RbCr(SO4)2 (P-3, #147) by r²SCAN+U (remark: the magnetic order is undecided) => net magnetic moment 0.25 μB/atom; vs lab value: saturation moment per atom 0.25 μB (powder, 1.8 K, magnetisation against field)
FeInS3 (iron indium sulfide) (Cmcm, #63) by r²SCAN => volume 20.4 Å³/atom
TlHgF3 (thallium mercury fluoride) (Cmcm, #63) by HSE06 => formation energy -1.61 eV/atom
MnNiGe (manganese nickel germanide) (F-43m, #216) by PBEsol => net magnetic moment 1.00 μB/atom
CoPt3O4 (C2/c) by r²SCAN+U => formation energy -0.57 eV/atom
FeCrO3(PO4) (P1, #1) by r²SCANh => largest atomic moment 3.95 μB, magnetisation 0.00 T, lead of parallel spins over the best other order -13 meV per magnetic atom
Li-Co compound Li2Co3 (P4/nmm, #129) by PBEsol => formation energy 0.11 eV/atom
CaBeGe (P4/nmm) by PBE => density 3.59 g/cm³, energy above competing phases 71 meV/atom, cohesive energy 3.50 eV/atom, states at Fermi level 0.16 per eV per atom
RbFeCr2O8 (rubidium iron chromium oxide) (C2/m, #12) by r²SCAN => volume 15.9 Å³/atom
AuPSe (R-3, #148) by r²SCAN => density 6.72 g/cm³, energy above competing phases 24 meV/atom, cohesive energy 3.23 eV/atom
β-manganese pyrovanadate (C2/m, #12) by PBE => formation energy -2.08 eV/atom
MgNiSi (magnesium nickel silicide) (Pnma, #62) by r²SCAN => bulk modulus 117 GPa
Mg4PdO5 (magnesium palladium oxide) (C2/m, #12) by PBE => density 4.65 g/cm³, energy above competing phases 79 meV/atom, cohesive energy 4.69 eV/atom
VSO4 (Cmcm, #63) by r²SCAN+U => volume 11.6 Å³/atom
NaInTe2 (I4/mcm) by r²SCAN+rVV10 => net magnetic moment 0.00 μB/atom
La3YSe6 (lanthanum yttrium selenide) (R-3c, #167) by r²SCAN+rVV10 => formation energy -2.27 eV/atom
CuIr3SiS7 (P6_3, #173) by r²SCAN => net magnetic moment 0.00 μB/atom
Al3CrO6 (aluminum chromium oxide) (R3, #146) by r²SCAN => computed band gap 3.16 eV
TmHfS (thulium hafnium sulfide) (P4/nmm, #129) by a learned potential, on a structure that the potential relaxed and DFT didn't => volume by a learned potential, on a structure that it relaxed and DFT didn't 21.28 Å³ per atom, formation energy by a learned potential, on a structure that it relaxed and DFT didn't -1.384 eV per atom, energy above rivals by a learned potential, on a structure that it relaxed and DFT didn't 111 meV per atom
CuNb2S4 (copper niobium sulfide) (Pnnm, #58) by r²SCAN+rVV10 => net magnetic moment 0.00 μB/atom
phosphorus tribromide (R-3, #148) by r²SCAN+D4 => net magnetic moment 0.00 μB/atom
titanium borate (C2/c, #15) by r²SCAN+U+rVV10 (remark: the magnetic order is undecided) => largest atomic moment 0.74 μB, magnetisation 0.00 T, lead of parallel spins over the best other order 0.0 meV per magnetic atom
cesium hexafluorozirconate (Fm-3m, #225) by HSE06 => formation energy -3.54 eV/atom
LaNb3O6 (lanthanum niobium oxide) (R-3, #148) by r²SCAN => net magnetic moment 0.00 μB/atom
Ba2In6Se11 (barium indium selenide) (P1, #1) by r²SCAN+rVV10 => density 5.26 g/cm³, energy above competing phases 57 meV/atom, cohesive energy 3.68 eV/atom
AgInF4 (silver indium fluoride) (I-4m2, #119) by r²SCAN+rVV10 => computed band gap 1.81 eV
CrAsO4 (Cmmm) by r²SCAN+U => computed least direct gap 1.89 eV
BaPd2As2 (P4/mmm) by PBE => formation energy -0.77 eV/atom
HgAlCrF5 (mercury aluminum chromium fluoride) (Imma, #74) by r²SCAN+U => net magnetic moment 0.00 μB/atom
MnCuAl2 (Fm-3m), no spin by r²SCAN => formation energy -0.04 eV/atom
BaCoF5 (P21) by r²SCAN => density 5.24 g/cm³, cohesive energy 4.70 eV/atom
Ti3CN (Imm2, #44) by r²SCAN => net magnetic moment 0.00 μB/atom